Calculated properties

We ran PET-OMat-S (machine-learned potential) on Mo6RhAg (Pm-3) and found that its bulk modulus is 223 GPa.
We ran BEEF-vdW on the Nb-Ru-Al compound NbRu5Al4 (P4/mmm) and found that its volume is 14.2 Å³ per atom.
When Pb2WO5 (lead tungsten oxide) (C2/c) is calculated with r2SCAN, the formation energy is -1.85 eV per atom.
We ran r2SCAN on InGaAl2Sb4 (Cm) and found that its density is 4.913 g/cm³, its mean distance to the nearest neighbour is 2.681 Å, its lattice constant a is 14.69 Å, its lattice constant b is 4.424 Å, its lattice constant c is 7.665 Å and its β of the conventional cell is 100.0 °.
We ran r²SCAN+SOC on Rb6Te2SeS (P3) and found that its volume is 41.7 Å³ per atom.
We ran HSE06 on ordered Ge0.375Si0.625 (R3m) (+0.8% uniaxial strain along [0001]) and found that its mean transverse strain is -0.126 %.
Measurements on Si0.5Ge0.5 (diamond-type random alloy, Fd-3m) find a highest zone-centre phonon of 490 cm⁻¹ (film, 300 K, Raman scattering). When SiGe (R-3m) (+3% biaxial strain in the (11-20) plane) is calculated with PET-OMat-S (machine-learned potential) (remark: without LO-TO splitting), the highest zone-center phonon frequency is 460 cm⁻¹.
When orthorhombic MoB (+1.6% biaxial strain in the (001) plane, other dimensions held) is calculated with MACE-MPA-0 (machine-learned potential), the energy relative to the unstrained cell is 13.80 meV/atom and the mean in-plane stress, positive in tension is 12.70 GPa.
We ran HSE06 on Na4Be4AsP3 (I4mm) (at 6 GPa) and found that its calculated smallest direct gap is 2.258 eV.
We ran SG4 on the Mg-Sc-Cu compound MgScCu2 (P63/mmc) and found that its calculated band gap is 0.00 eV.
When Rb3OI (Pm-3m) is calculated with HISS+SOC, the calculated smallest direct gap is 2.288 eV and the hole mass (harmonic mean over directions) is 1.253 m_e.
We ran BLYP on CdPtSn2O6 (cadmium platinum tin oxide) (Cmmm) (+1.5% uniaxial strain along [001]) and found that its calculated band gap is 0.00 eV.
We ran PBEsol on HfV3N4 (Pmm2) and found that its resistivity at 300 K is 57.0 μΩ cm.
We ran GW (G0W0 from PBEsol) on hcp Al (P63/mmc) (+1.6% uniaxial strain along [0001], other dimensions held) and found that its mean Fermi velocity is 14.74 10⁵ m/s.
When Ba2SrIn4O9 (R32) is calculated with SevenNet-l3i5 (machine-learned potential), the formation energy is -1.95 eV per atom.
We ran r2SCAN on Al3InS6 (Cm) (+3% biaxial strain in the (001) plane) and found that its lowest optical phonon at the zone centre (negative if imaginary) is 64.55 cm⁻¹, its mean electronic relative permittivity is 3.976 and its long-wavelength refractive index (mean over directions) is 1.994.
We ran PBEsol on Cs2SnCl2I2 (I4/mmm) and found that its hole mass (harmonic mean over directions) is 0.229 m_e, its shear modulus (Hill average) is 6.46 GPa, its Young's modulus (Hill average) is 17.03 GPa, its elastic constant C11 is 39.45 GPa and its elastic constant C12 is 9.28 GPa.
When MgHg3S4 (P-4m2) is calculated with PET-MAD-S 1.6 (machine-learned potential), the elastic constant C44 is 21.99 GPa, the Poisson's ratio (Hill average) is 0.382, the longitudinal speed of sound in a polycrystal is 3.459 km/s, the transverse speed of sound in a polycrystal is 1.510 km/s and the elastic Debye temperature is 173.1 K.
We ran DD-r²SCANH on Li3TaSe2Te2 (Cmm2) (+1.5% uniaxial strain along [010]) and found that its calculated band gap is 3.79 eV.
We ran LDA on MnTeF (P3m1) (remark: not the ground state) and found that its lowest optical phonon at the zone centre (negative if imaginary) is 118.2 cm⁻¹.
We ran MACE-MPA-0 (machine-learned potential) on Ta8Co3C (tantalum cobalt carbide) (P422) and found that its shear modulus (Hill average) is 69.79 GPa, its Young's modulus (Hill average) is 190.9 GPa, its elastic constant C11 is 371.4 GPa, its elastic constant C12 is 218.1 GPa, its elastic constant C13 is 189.5 GPa and its elastic constant C33 is 272.7 GPa.
We ran PBEsol on Zr2ZnN (zirconium zinc nitride) (R-3m) and found that its volume is 15.7 Å³ per atom.
When NiTeSe4 (P-1) is calculated with rVV10, the density of states within about 0.2 eV of the Fermi level is 0.549 states/eV per atom.
We ran PBEsol on the La-Co-Cd compound LaCoCd5 (P4/mmm) (on the lattice of LaCoIn5) (remark: without LO-TO splitting) and found that its highest zone-center phonon frequency is 190 cm⁻¹.